Calculated properties

wurtsalt ZnZrN2 (P3m1), +3% biaxial strain in the (0001) plane; SCAN; volume: 12.8 Å³ per atom
Mg₄Se₃O (Pm3̄m, No. 221); LDA; volume: 17.4 Å³ per atom
In₂SbS (P4/mmm, No. 123); PET-OMAD-S (machine-learned potential); volume: 24.6 Å³ per atom
LaSc₂Ga₃ (P4/mmm, No. 123), -1.6% biaxial strain in the (001) plane; r2SCAN+D3(BJ)-ATM; volume: 20.5 Å³ per atom
MgAu₂Al (Fm3̄m, No. 225); r²SCAN; volume: 16.6 Å³ per atom
Sc₂S₃ (C2/m, No. 12), -2.25% uniaxial strain along [010]; WC; volume: 20.4 Å³ per atom
Al3PAsSb (C222), -3% uniaxial strain along [010]; r²SCAN; volume: 23.8 Å³ per atom
ordered Ta₀.₅Nb₀.₅Ru₂Cu (I4/mmm, No. 139); GGA-PBEsol; volume: 13.8 Å³ per atom
HfZrNiS₄ (Cm, No. 8), +2% biaxial strain in the (001) plane; HSE; volume: 19.7 Å³ per atom
Zr₂S (P6₃/mmc, No. 194), +0.75% uniaxial strain along [0001]; HSE; volume: 20.2 Å³ per atom
Ca₄GeSe₅ (I4, No. 79); optB88-vdW; volume: 26.0 Å³ per atom
ZrGeO₄ (Cmmm, No. 65), +1.5% biaxial strain in the (001) plane; rigid-ion Morse (force field); volume: 11.3 Å³ per atom [experimental value: unstrained ZrGeO4 (I41/a): volume 10.41 Å³/atom (diffraction)]